- Ag8 Cd3 Ge4 Hf1 Se4 Te12 (Cm), (10-1) face: r²SCAN+rVV10 E_surf 0.3 J/m²
- In32P31F (P-43m), (100) surface: r²SCAN+rVV10 E_surf 1.0 J/m²
- C-type lutetium oxide: r2SCAN mass density 9.51 g/cm³, energy above the lowest-energy combination of other phases -601 meV per atom, cohesive energy per atom 7.30 eV/atom [lab value: density 9.426 g/cm³ (bixbyite)]
- intermetallic NpIn₃ (Pm-3m), (111) face: r2SCAN (remark: on (111), O next to Np, H to In and Np) dissociation barrier of adsorbed H₂O (r2SCAN) 0.73 eV, E_ads(dissociated H₂O, adjacent fragments, r2SCAN) -0.97 eV, TS energy for H₂O bond scission calculated with the r2SCAN meta-GGA -0.039 eV
- 2H-gadolinium diiodide: r²SCAN+rVV10 ΔEf -1.5 eV/atom
- rubidium zirconium vanadium oxide (Rb₂ZrV₂O₈) (P-3): r²SCAN+U atomic volume 19 Å^3/atom
- Sb1 Sc3 Te2 (R-3m): HSE06 with spin-orbit coupling decrease in the HSE06 bandgap on including SOC 0.00 eV
- niobium molybdenum selenide (Nb₃MoSe₈) (Pm): r²SCAN+rVV10 largest site-resolved magnetic moment 0.50 μ_B, magnetisation μ0M 0.00 T, absolute DOS spin polarization at EF 0.00 %, FM stabilisation energy against the most favourable competing order -5 meV per magnetic atom
- gadolinium cobalt aluminum germanide (Gd₂CoAl₄Ge₂) (I4/mmm), (001) face: r2SCAN work function Φ 2.5 eV
- potassium scandium oxide (KScO₂) (R-3m): r²SCAN+rVV10 B0 113 GPa
- α-manganese molybdate (C2/m): r²SCAN+U+rVV10, without spin-orbit coupling, at 300 K electron DOS mass 6.55 mₑ, hole density-of-states effective mass 4.89 mₑ
- CaFe2O4-type strontium yttrium oxide, start: r²SCAN: G0W0 from r²SCAN smallest vertical quasi-particle gap at the G₀W₀ level with an r²SCAN reference 6.07 eV, Eg,dir − Eg (G0W0 on r2SCAN) 0.00 eV [lab value: band gap 6.1 eV (vacuum-ultraviolet reflectance)]
- intermetallic ScAuZn₄ (I-4m2): r2SCAN ΔEf -0.3 eV/atom
- ordered Mg₀.₅Cd₀.₅SiAs₂ (I-4): r2SCAN mass density 4.32 g/cm³, energy above the lowest-energy combination of other phases -2 meV per atom, cohesive energy per atom 3.26 eV/atom
- Ca4IrO6 (R-3c), (11-20) surface: r²SCAN+rVV10 E_surf 1.2 J/m²
- intermetallic Ta₃Rh (Pm-3n): r2SCAN mass density 15.81 g/cm³, energy above the lowest-energy combination of other phases -53 meV per atom, cohesive energy per atom 7.69 eV/atom, DOS(EF) 0.37 per eV per atom
- rubidium zinc phosphide (RbZnP) (P6₃/mmc): r2SCAN atomic volume 26 Å^3/atom
- niobium oxide (Nb₁₂O₂₉) (C2/m): r2SCAN G-modulus 63 GPa, tensile modulus 168 GPa
- Ge7 Hg1 Sc16 Se32 (P-43m): HSEsol magnetization M 0.0 μB/atom
- TaMoC (C2/m), interstitial N: r2SCAN binding energy of a single interstitial N atom 0.52 eV, ΔV on adding one N atom 3.4 Å3, difference in total cell magnetic moment (with minus without one interstitial N atom) 0.00 μ_B
- ordered Sn₀.₇₅Ge₀.₂₅O₂ (Immm), Oᵢ center: the study of a defect (r²SCAN, against HSE06's band edges) defect formation energy at mid-gap under the most favorable growth conditions 3.58 eV, ΔEf of the interstitial (EF at mid-gap, μ of the pure element) 2.48 eV
- Na1 O24 P6 Ti4 Tl1 (R-3): HSE06 calculated band gap 4.0 eV
- Mg2InPN4 (Pmn21), (120) surface: r2SCAN E_surf 1.6 J/m²
- magnesium titanium tin oxide (Mg₁₆TiSn₁₅O₄₈) (R3): r²SCANh calculated band gap 4.6 eV